Computed values

Ga₈P₅As₃ (space group Pm, monoclinic), +1.5% biaxial strain in the (100) plane
functional: GGA-PBE
average volume per atom: 22 Å³/atom

MnHg₂Ge₂ (space group Fmmm, orthorhombic)
functional: MACE-MPA-0 (machine-learned potential)
remark: not the ground state
average volume per atom: 21 Å³/atom

MnFe₂Ge (space group R3̄m, rhombohedral), -3% biaxial strain in the (0001) plane
functional: SevenNet-0 (machine-learned potential)
average volume per atom: 11 Å³/atom

SnSiO₄ (space group Cmmm, orthorhombic), -0.5% biaxial strain in the (001) plane
functional: LDA
average volume per atom: 10 Å³/atom

ZnCd₂F₂Br₄ (space group Immm, orthorhombic)
functional: LDA
average volume per atom: 26 Å³/atom

Bi₂InGaO₆ (space group P6̄m2, hexagonal)
functional: SevenNet-0 (machine-learned potential)
average volume per atom: 15 Å³/atom

Pb₃Si₃C₂ (space group P3m1, trigonal)
functional: LDA
average volume per atom: 23 Å³/atom

FeSi-type rhodium monogermanide
functional: SevenNet-0 (machine-learned potential)
average volume per atom: 15 Å³/atom
observed: RhGe (Pnma): volume 15.01 Å³/atom (diffraction)

BaSrHfPbO6 (space group F-43m)
functional: SCAN
average volume per atom: 15 Å³/atom

NiPtGeSi (space group Pmn2₁, orthorhombic)
functional: r²SCAN
average volume per atom: 14 Å³/atom

tungsten mononitride (WN) (space group P6₃/mmc, hexagonal), -1.5% biaxial strain in the (0001) plane
functional: GGA-PBEsol
average volume per atom: 10 Å³/atom
observed: unstrained WN (P-6m2): volume 10.23 Å³/atom (diffraction)

Hf₂CN (space group C2/m, monoclinic), R-3m order
functional: GGA-PBE
average volume per atom: 12 Å³/atom

wurtzite zinc(II) sulfide, +1.5% biaxial strain in the (10-10) plane
functional: SCAN
average volume per atom: 20 Å³/atom
observed: unstrained ZnS (P63mc): volume 19.81 Å³/atom (diffraction)

half-Heusler TiNiSb
functional: LAK
average volume per atom: 18 Å³/atom
observed: volume 16.87 Å³/atom (diffraction)

MgHgSe₂ (space group R3m, rhombohedral), -2% biaxial strain in the (10-10) plane
functional: GGA-PBEsol
average volume per atom: 28 Å³/atom

Sr₃ZrTi₂O₉ (space group P4/mmm, tetragonal), +1.5% biaxial strain in the (001) plane
functional: GGA-PBE
average volume per atom: 13 Å³/atom

Hf2Zr3N5 (space group C2/m), -1.2% biaxial strain in the (010) plane
functional: PET-OMat-S (machine-learned potential)
average volume per atom: 12 Å³/atom

tin antimonide (SnSb) (space group P6̄m2, hexagonal)
functional: GGA-PBE
average volume per atom: 28 Å³/atom
observed: SnSb (Fm-3m): volume 28.79 Å³/atom (diffraction)

ZrNbN₂ (space group P4/mmm, tetragonal)
functional: PET-MAD-S 1.6 (machine-learned potential)
average volume per atom: 11 Å³/atom

GeBr4 (space group P-43m), +1.5% biaxial strain in the (001) plane
functional: rev-vdW-DF2
average volume per atom: 36 Å³/atom
observed: unstrained GeBr4 (P21/c): volume 34.68 Å³/atom (93 K, diffraction)

Ba₂MnCdO₄ (space group P4/mmm, tetragonal), -2.4% biaxial strain in the (001) plane
functional: MACE-MPA-0 (machine-learned potential)
average volume per atom: 18 Å³/atom

hexagonal gallium(III) nitride, +2% biaxial strain in the (0001) plane
functional: GFN1-xTB (tight binding)
average volume per atom: 13 Å³/atom
observed: unstrained GaN (P63mc): volume 11.52 Å³/atom (diffraction)

InGaSeTe (space group P-6m2)
functional: PBE+D3(BJ)
average volume per atom: 30 Å³/atom

ZnSiSe₃ (space group Cm, monoclinic), at 1 GPa
functional: rVV10
average volume per atom: 24 Å³/atom